Calculated properties

monoclinic W₃S₅Se (space group Cm) by HSE06@PBE => calculated band gap 1.31 eV
In4Se3S (space group P3m1) by LDA => calculated band gap 0.19 eV
tetragonal LaNi₂BiSi (space group I4mm) by GGA-PBE => calculated band gap 0.00 eV
Mg2ZnO3 (space group P-3m1), +3% uniaxial strain along [0001], other dimensions held by GW (G0W0 from PBE) => calculated band gap 4.48 eV
monoclinic YLuSi₂O₇ (space group C2) by GGA-PBE => calculated band gap 4.86 eV
monoclinic SnSi₂ (space group C2/m), +1% uniaxial strain along [001] by SCAN => calculated band gap 0.00 eV
zinc-blende manganese mononitride, -1% biaxial strain in the (110) plane by r²SCAN => calculated band gap 0.20 eV
orthorhombic CuHg₃S₄ (space group Pmm2) by GGA-PBE => calculated band gap 0.00 eV
orthorhombic LaInO3 (space group Pnma), -1.5% uniaxial strain along [010] by HSE06@PBE => calculated band gap 4.09 eV
h-boron nitride by GW (G0W0 from PBE) => calculated band gap 5.11 eV [measured: band gap 6.0 eV (hexagonal, direct)]
rhombohedral lithium gallium selenide (LiGaSe₂) (space group R3m), +1.2% shear strain between [1-100] and [0001] by r²SCAN+D3(BJ) => calculated band gap 0.26 eV [measured: unstrained LiGaSe2 (Pna21): band gap 3.34 eV (single crystal, 298 K)]
cubic ordered Ge₀.₁₂₅Sn₀.₈₇₅ (space group P4̄3m), +1.6% uniaxial strain along [110] by SCAN => calculated band gap 0.00 eV
trigonal Sn₂Si₆C₅Ge₃ (space group P3m1), +3% shear strain between [1-100] and [0001] by TPSS => calculated band gap 0.00 eV
rhombohedral LaYGa₂O₆ (space group R32) by LDA => calculated band gap 3.41 eV
half-Heusler TiPtGe (space group F-43m), +1% biaxial strain in the (111) plane by r²SCAN => calculated band gap 1.00 eV
epsilon-FeSi (space group P213), +1.6% uniaxial strain along [111], other dimensions held by GW (G0W0 from PBEsol) (remark: doubtful: the gap is so narrow that the bands may be crossed or inverted) => calculated band gap 0.13 eV [measured: unstrained FeSi (P213): band gap 0.06 eV (electrical transport)]
tetragonal TaRuGe (space group P4/nmm) by GGA-PBE => calculated band gap 0.00 eV
Na3OBr (space group Pm-3m) by GW (G0W0 from PBE) => calculated band gap 3.26 eV
trigonal Ga₅AlN₆ (space group P31m), +0.75% biaxial strain in the (0001) plane by optB88-vdW => calculated band gap 2.08 eV
orthorhombic K₄NaAgCl₆ (space group Cmmm) by HSE06@PBE => calculated band gap 4.28 eV
LiIrAl2 (space group Fm-3m) by PW91 => calculated band gap 0.00 eV
Pb2SSe (space group Pmmn), at 1.5 GPa by r²SCAN+rVV10 => calculated band gap 0.60 eV [measured: PbS0.5Se0.5 (alloy, Fm-3m) at ambient pressure: band gap 0.33 eV (300 K)]
hexagonal silica (SiO₂) (space group P6₅22), +1.5% uniaxial strain along [0001] by r²SCAN => calculated band gap 6.36 eV [measured: unstrained SiO2 (phase not stated): band gap 9.0 eV (indirect)]
C5SiN8 (space group I-4) by PBE0@PBE => calculated band gap 2.62 eV